hexagonal ordered GaTe$_{0.5}$Se$_{0.5}$ [P6$_3$mc], 2D form, 3-layer | DFT-LDA | calculated energy gap 0.51 eV [lab value: GaTe0.5Se0.5 (alloy, monoclinic, C2/m): band gap = 1.8 eV (nanostructure, photoluminescence)]
monoclinic Lu$_2$S$_3$O [Cm] | HSE06 hybrid DFT | cell volume per atom 20.0 Å^3/atom
tetragonal HfNbZn$_2$ [P4/mmm], neutral Zn vacancy (VZn), simulation box of 32 atoms | r2SCAN meta-GGA | electronic density of states near the Fermi level (within about 0.4 eV) 0.640 states/eV per atom
tetragonal Ba$_2$CuWO$_6$ [I4/mmm], neutral Ba vacancy (VBa), simulation box of 30 atoms | r2SCAN meta-GGA | average outward breathing displacement of the defect's nearest neighbours -0.009 Å | maximum atomic displacement in the host lattice 0.340 Å
monoclinic SrZn$_2$Sn$_2$ [P2$_1$/m], (100) slab, d$_{slab}$ = 14.0 Å | rev-vdW-DF2 | E$_{vac}$ − E$_F$ 3.85 eV
hexagonal V$_2$TaMoS$_8$ [P$\bar{6}$m2], substitutional Cl impurity at the S site ($\mathrm{Cl_{S}}$) (site 4 of 4), 1 in every 24 substituted | rVV10 | electronic density of states near the Fermi level (within about 0.4 eV) 0.374 states/eV per atom | spin polarisation in the vicinity of the Fermi level -28.98 % | net magnetic moment of the simulation cell (spin only) 5.5 μ_B | largest single-site spin moment (m$_{max}$) 0.822 μ_B
alpha-YC$_2$ | WC | electronic density of states near the Fermi level (within about 0.4 eV) 0.266 states/eV per atom
orthorhombic Ru$_3$PtNi$_2$ [Pmma], (100) slab, d$_{slab}$ = 5.6 Å | HSE06 hybrid DFT | E$_{vac}$ − E$_F$ 4.81 eV
monoclinic ordered Sn$_{0.125}$Ge$_{0.875}$Te [Pm], neutral Te antisite on the Ge site (TeGe) (site 1 of 5), 32-atom supercell, elemental reference states | HSE06 hybrid DFT (remark: doubtful: it includes the strain energy of another functional's geometry) | formation energy 1.26 eV
trigonal ordered Cd$_{0.75}$Zn$_{0.25}$S$_{0.5}$Te$_{0.5}$ [P3m1], neutral Cd antisite on the Te site (CdTe) (next to 4 Cd), simulation box of 32 atoms | r2SCAN meta-GGA | average outward breathing displacement of the defect's nearest neighbours -0.017 Å | maximum atomic displacement in the host lattice 0.190 Å
trigonal LaZrSbO$_6$ [P312] | MACE-MPA-0 (machine-learned potential) | min. optical phonon freq. at Γ (imag. as negative) 92.95 cm⁻¹
SrSc2O4 [Cmcm], Pb substituting for Sc, 1 in 12 | DFT (PBEsol) | substitution energy E$_{sub}$ 7.54 eV
rhombohedral ordered Ta$_{0.625}$Nb$_{0.375}$C [R$\bar{3}$m], substitutional O impurity at the C site (OC) (site 1 of 4), dopant: O, 4.17% | HSE06 hybrid DFT | electronic density of states near the Fermi level (within about 0.4 eV) 0.265 states/eV per atom
triclinic PoI$_4$ [P$\bar{1}$], substitutional Se impurity at the I site (SeI) (2-fold site), 1 in every 24 substituted | rVV10 | net magnetic moment of the simulation cell (spin only) 1 μ_B | largest single-site spin moment (m$_{max}$) 0.385 μ_B
Mn3B2 [P4/mbm] | EV93 | calculated energy gap 0.00 eV
triclinic Al$_2$Ga$_4$AsP$_5$ [P1] | PET-MAD-S 1.6+D3(BJ) (machine-learned potential) | E$_f$ -0.56 eV atom⁻¹
monoclinic Ti$_3$B$_4$ [C2/m], substitutional Cd impurity at the Ti site (CdTi) (7-fold site), 1 in every 15 substituted | r2SCAN meta-GGA | substitution energy E$_{sub}$ 3.91 eV
monoclinic Ba$_3$Ga$_2$Si$_4$ [C2/m], substitutional Sn impurity at the Ga site (SnGa), 1 in every 6 substituted | MACE-MPA-0 (machine-learned potential) | substitution energy E$_{sub}$ 0.36 eV
FeRh2Ge [I4/mmm], (100) surface, 4.0 Å film | HSE06 hybrid DFT | calculated energy gap 0.00 eV
orthorhombic MgGeN2 [Pna21], Be substituting for Ge, 1 in 8 | DFT (PBEsol) | substitution energy E$_{sub}$ 3.01 eV
tetragonal Pb$_4$CdS$_3$Se$_2$ [I4mm], (100) slab, d$_{slab}$ = 8.4 Å | r2SCAN meta-GGA | mean nearest-neighbour distance 2.731 Å | slab thickness d between the centres of the outermost atoms 7.786 Å | shortest interatomic distance 2.514 Å
monoclinic KFeAgF$_6$ [C2], (100) slab, d$_{slab}$ = 5.9 Å | HSE06 hybrid DFT | surface energy per unit area 0.29 J/m2
HfRh6Ge3P [P-6m2], neutral Hf-on-Ge antisite, 33-atom cell, from the pure elements | HSE06 hybrid DFT (remark: doubtful: it includes the strain energy of another functional's geometry) | formation energy 0.61 eV
Hf2TiMoN2 [Amm2], C substituting for N (next to 4 Hf, 1 Mo and 1 Ti), 1 in 8 | r2SCAN meta-GGA | substitution energy E$_{sub}$ 1.55 eV